{"formula": "cubic B3 N4 Sc1", "sg": "P-43m", "xc": "HSE", "mean atomic volume [Å³ per atom]": 8}
{"formula": "monoclinic Cd4 Hg1 S2 Te3", "sg": "Cm", "xc": "Stillinger-Weber (force field)", "mean atomic volume [Å³ per atom]": 30}
{"formula": "rhombohedral Hf3 Ru4 Zn1", "sg": "R-3m", "case": "(0001) biaxial strain, ε = +1%", "xc": "HSE", "mean atomic volume [Å³ per atom]": 16}
{"formula": "orthorhombic ordered InTe0.5S0.5", "sg": "Ima2", "xc": "GGA-PBEsol", "mean atomic volume [Å³ per atom]": 28}
{"formula": "tetragonal Co8 Ge1", "sg": "I4/mmm", "xc": "GGA-PBEsol", "mean atomic volume [Å³ per atom]": 11}
{"formula": "rhombohedral Ga1 Pd6", "sg": "R-3", "xc": "HISS", "mean atomic volume [Å³ per atom]": 15}
{"formula": "triclinic Al3 In1 N6 Ti2", "sg": "P1", "xc": "GGA-PBEsol", "mean atomic volume [Å³ per atom]": 12}
{"formula": "monoclinic Al2 Ge1 S4", "sg": "C2/m", "xc": "PET-MAD-S 1.6 (machine-learned potential)", "mean atomic volume [Å³ per atom]": 19}
{"formula": "cubic Cu1 Po1", "sg": "F-43m", "xc": "r²SCAN", "mean atomic volume [Å³ per atom]": 28}
{"formula": "triclinic Sr2 Te3", "sg": "P-1", "xc": "GGA-PBEsol", "mean atomic volume [Å³ per atom]": 36}
{"formula": "La2Pd6In", "sg": "P-3m1", "xc": "SOGGA", "mean atomic volume [Å³ per atom]": 19}
{"formula": "FeMg5Cd", "sg": "Ama2", "xc": "GGA-PBEsol", "remark": "not the ground state", "mean atomic volume [Å³ per atom]": 20}
{"formula": "orthorhombic ordered Hg0.75Zn0.25Se", "sg": "Amm2", "xc": "SOGGA11", "mean atomic volume [Å³ per atom]": 30}
{"formula": "rhombohedral Nb3 Pt2 Ti3", "sg": "R32", "xc": "PET-OMat-S (machine-learned potential)", "mean atomic volume [Å³ per atom]": 17}
{"formula": "hexagonal Ge1 Mn6 Zn1", "sg": "P-6m2", "xc": "HSE", "mean atomic volume [Å³ per atom]": 17}
{"formula": "cubic O1 Pb3 Si1", "sg": "Pm-3m", "xc": "HSE", "mean atomic volume [Å³ per atom]": 24}
{"formula": "Pb2MgNSb", "sg": "P4/mmm", "xc": "GGA-PBEsol", "mean atomic volume [Å³ per atom]": 22}
{"formula": "monoclinic In1 La2 O6 Sc1", "sg": "C2/m", "xc": "HSE", "mean atomic volume [Å³ per atom]": 14}
{"formula": "CrB-type ZrSi", "case": "[100] axis strained uniaxially by +1.5%", "xc": "r²SCAN", "mean atomic volume [Å³ per atom]": 18, "experiment": "unstrained ZrSi (Cmcm): volume 17.49 Å³/atom (diffraction)"}
{"formula": "trigonal Hf3 N6 V1 Zr2", "sg": "P3m1", "case": "(0001) biaxial strain, ε = +2%", "xc": "GGA-PBEsol", "mean atomic volume [Å³ per atom]": 11}
{"formula": "cubic Cu3 Ta1", "sg": "Fm-3m", "xc": "GGA-PBEsol", "mean atomic volume [Å³ per atom]": 13}
{"formula": "trigonal Cu2 Se2 Sr1", "sg": "P-3m1", "xc": "MACE-MPA-0+D3(BJ) (machine-learned potential)", "mean atomic volume [Å³ per atom]": 21}
{"formula": "triclinic C52H46O4", "sg": "P-1", "case": "2 GPa", "xc": "rVV10", "mean atomic volume [Å³ per atom]": 8, "experiment": "C52H46O4 (P-1) at ambient pressure: volume 9.51 Å³/atom (100 K, diffraction)"}
{"formula": "Hf2CrSi6", "sg": "C222", "xc": "GGA-PBEsol", "mean atomic volume [Å³ per atom]": 14}